We ran HSE12 on Cs1 F6 Rb2 Rh1 (R3̄) and found that its calculated bandgap energy is 5.49 eV. We ran hybrid DFT (HSE06) on Ag1 Al1 In1 La1 (F4̄3m) and found that its calculated bandgap energy is 0.00 eV. We ran HISS on CuAgGa4As2Te4 (C222) and found that its calculated bandgap energy is 1.14 eV. When NiAg3In2 (Pm) (on the lattice of AuAg3In2) is calculated with r²SCAN+rVV10, the calculated bandgap energy is 0.00 eV. When Ni2 Pd1 Ru1 (P4/mmm) (using the MnPdNi₂ cell parameters) is calculated with DFT-PBEsol, the calculated bandgap energy is 0.00 eV. When Ti4InC2As (P-6m2) is calculated with DFT-PBEsol, the calculated bandgap energy is 0.00 eV. When As5 B1 In4 (Imm2) is calculated with hybrid DFT (HSE06), the calculated bandgap energy is 0.36 eV. We ran HISS on germanium monotelluride (GeTe) (Cmcm) and found that its calculated bandgap energy is 0.00 eV. Measurements on GeTe (amorphous) find an optical gap of 0.7 eV (298 K, Tauc gap). We ran SCAN on BaSiN2 (I-42d) (+1.6% biaxial strain in the (110) plane) and found that its calculated bandgap energy is 2.57 eV. Experimentally, unstrained BaSiN2 (Cmce) has a band gap of 4.1 eV (powder, diffuse reflectance). We ran SCAN0 on Cs3 Li3 P2 (R3̄m) and found that its calculated bandgap energy is 2.84 eV. When indium gallium zinc oxide (InGaZnO₄) (R3m) (sheared by +1.5% between the [0001] and [112̄0] axes) is calculated with evGW0@PBEsol, the calculated bandgap energy is 3.18 eV. As measured, unstrained InGaZnO4 (R-3m) has a band gap of 3.27 eV (powder, optical gap). When Ca3 Sn1 (Pm3̄m) is calculated with WC, the calculated bandgap energy is 0.00 eV. When TiSe (P63/mmc) (-0.5% uniaxial strain along [0001]) is calculated with PBEsol+D3(BJ), the calculated bandgap energy is 0.00 eV. We ran HISS on CaLa2Cd3 (P4/mmm) and found that its calculated bandgap energy is 0.00 eV. When C4 Hf1 Mo1 Si2 (P3m1) (biaxially strained by -2% in the (0001) plane) is calculated with r²SCAN+SOC, the calculated bandgap energy is 0.00 eV. We ran hybrid DFT (HSE06) on Al1 Bi1 O6 Zn2 (R3) and found that its calculated bandgap energy is 2.49 eV.